Calculated properties

Task: estimate the r²SCAN+D3(BJ) result for MgZnO2 in R-3m (+4.5% biaxial strain in the (0001) plane, other dimensions held).
Answer: calculated min. direct gap 3.214 eV
In the lab, MgZnO2 (alloy, P63mc) shows a band gap of 4.5 eV (film).

Task: estimate the PBE+SOC result for rock-salt HfC in Fm-3m (at 4 GPa).
Answer: density of states within about 0.2 eV of the Fermi energy 0.132 states/eV per atom

Q: What does PBEsol give for perovskite KZnF3 in Pm-3m?
A: The compression modulus is 82 GPa.
In experiments on it, the bulk modulus is 79.97 GPa (perovskite, 295 K, adiabatic, ultrasonic pulse).

Q: What does PW91 give for CsCl-type AuY?
A: The density of states within about 0.2 eV of the Fermi energy is 0.603 states/eV per atom, the mean magnitude of the group velocity on the Fermi surface is 6.118 10⁵ m/s, the Drude plasma energy ħω_p averaged over directions is 5.364 eV and the direction-averaged ρλ is 11.95 10⁻¹⁶ Ω m².

Task: estimate the PBEsol result for hexagonal tantalum(III) nitride in P63mc.
Answer: density of states within about 0.2 eV of the Fermi energy 0.214 states/eV per atom, mean magnitude of the group velocity on the Fermi surface 3.312 10⁵ m/s, Drude plasma energy ħω_p averaged over directions 2.433 eV, free-carrier plasma energy in the ab plane 2.501 eV, intraband plasma energy for polarisation parallel to the c axis 2.290 eV and direction-averaged ρλ 33.45 10⁻¹⁶ Ω m²

Q: What does PW91 give for Ag in Fm-3m?
A: The density of states within about 0.2 eV of the Fermi energy is 0.262 states/eV per atom, the mean magnitude of the group velocity on the Fermi surface is 14.25 10⁵ m/s, the Drude plasma energy ħω_p averaged over directions is 9.240 eV and the direction-averaged ρλ is 8.352 10⁻¹⁶ Ω m².
Experimentally, it has a plasma energy of 9.2 eV (Drude fit with constant interband permittivity).

Q: What does PBE give for fluorite-type In2Pt?
A: The cell volume per atom is 22.3 A^3/atom.
In experiments on it, the volume is 21.37 Å³/atom (diffraction).

Task: estimate the PBEsol result for c-boron monoarsenide (+2.4% biaxial strain in the (110) plane).
Answer: polycrystalline longitudinal elastic wave velocity v_l 7.450 km/s, v_t (polycrystal) 4.892 km/s and Debye temperature derived from elastic moduli 658.3 K
Experimentally, unstrained BAs (zincblende, F-43m) has a Debye temperature of 800 K.